Simulation summary

Crystal, Space group, Case, Theory, Theoretical lowest direct bandgap [eV], observed
CdSnO2, P21/m, at 4 GPa, r2SCAN meta-GGA, 1.014, -
ordered Sn0.5Si0.5O2, #164, -, PBEsol+U, 1.401, -
matlockite-type YOCl, -, +2.25% shear strain between [001] and [100], r2SCAN meta-GGA, 5.612, -
GaBNAs, #187, -, HSE06@PBE, 1.076, -
cubic PbTiO3, #221, started as Pmmm, GW (G0W0 from PBE), 3.061, -
1T-HfSe2, P-3m1, +1% biaxial strain in the (0001) plane, GW (G0W0 from PBEsol), 2.047, "unstrained HfSe2 (1T, P-3m1): smallest direct gap = 2.02 eV (reflectivity)"
Al3P2As, #156, -0.5% uniaxial strain along [0001], TPSS, 2.011, -
c-BN, -, -3% uniaxial strain along [111], HSE06 hybrid DFT, 10.26, "BN (hexagonal (layered), P63/mmc): smallest direct gap = 6.42 eV (film, 300 K, photocurrent excitation spectroscopy)"
GaSb, -, -, r2SCAN meta-GGA, 0.387, "band gap = 0.68 eV (sphalerite, 298 K)"
cubic NaTaO3, -, +1.5% uniaxial strain along [001], HSE06 hybrid DFT, 4.352, unstrained NaTaO3 (Pnma): band gap = 3.91 eV
Sc6Se2Te7, C2/m, -, DFT-LDA, 1.130, -
K2CuSb, Cmcm, +2% biaxial strain in the (001) plane, PBE+D3, 1.314, -
Cd3Zn2S5, R3m, -1% uniaxial strain along [11-20], DFT-LDA, 0.840, -
Nb2Se5, #55, -, HSE06 hybrid DFT, 0.504, -
ZnTe, -, "-3% biaxial strain in the (110) plane, other dimensions held", PBEsol+D3(BJ), 1.639, unstrained ZnTe (F-43m): band gap = 2.26 eV
ordered Mg0.5Cd0.5S, #156, +3% uniaxial strain along [11-20], HSE06@PBE, 2.759, -